First-principles data

## Ga₄Ca₂SrO₉ (R32, #155)
GW (G0W0 from PBE) results
calculated E_gap: 4.14 eV

## RuTiHf₂ (P4/mmm, #123), +1.5% (001) biaxial strain, out-of-plane dimension fixed
r2SCAN results
density of electronic states g(E) within roughly 0.2 eV on either side of the Fermi level: 1.227 states/eV per atom
Fermi-surface average of vF: 2.905 10⁵ m/s
energy difference ΔE with respect to the unstrained lattice: 8.568 meV/atom
direction-averaged in-plane stress σip (positive for tension): 5.166 GPa

## NbMoCr2N2 (P4mm), -0.5% biaxial strain in the (001) plane
SevenNet-l3i5 (machine-learned potential) results
volume per atom: 11.1 A^3/atom

## TaRu2Al2Ge (I4/mmm)
PBEsol results
density of electronic states g(E) within roughly 0.4 eV on either side of the Fermi level: 0.442 states/eV per atom
Voigt–Reuss–Hill shear modulus: 100.5 GPa
Young's modulus E in the Hill approximation: 259.0 GPa
second-order elastic constant C11: 323.5 GPa
second-order elastic constant C12: 154.4 GPa
second-order elastic constant C13: 144.1 GPa

## hexagonal PdTe
LDA results
volume per atom: 20.4 A^3/atom
experiment: volume 21.17 Å³/atom (diffraction)

## K₄CuAgSbBi (Cm, #8), +1% [001] uniaxial strain
AM05 results
calculated E_gap: 0.94 eV

## In₃KI₄ (Cmmm, #65)
CAM-B3LYP results
calculated lowest direct bandgap: 4.335 eV

## Cu₃As₂O₈ (P1̄, #2), -2.25% [100] uniaxial strain
HSE06 results
remark: not the ground state
maximum local spin moment: 0.788 μB
energy difference ΔE with respect to the unstrained lattice: 1.728 meV/atom
axial stress under uniaxial loading (tensile positive): -1.950 GPa

## Ag3AsS3Te (R3m)
TASK results
hole conductivity effective mass (directional harmonic mean): 0.939 m_e

## ScZrNO2 (I212121), at 8 GPa
MS1 results
calculated lowest direct bandgap: 3.015 eV

## Ag₂CoLa₄ (C2/m, #12), P = 2 GPa
PBEsol results
lattice parameter a: 12.02 Å
length of lattice vector b: 5.034 Å
lattice parameter c: 6.157 Å
crystallographic density Dx: 7.824 g/cc
mean nearest-neighbour distance: 2.710 Å
minimum distance from Co to its nearest neighbors: 2.529 Å

## Hg₂U (P6/mmm, #191), (0001)-plane biaxial strain: +2.4%
PBEsol results
lattice strain perpendicular to the (0001) planes: -1.624 %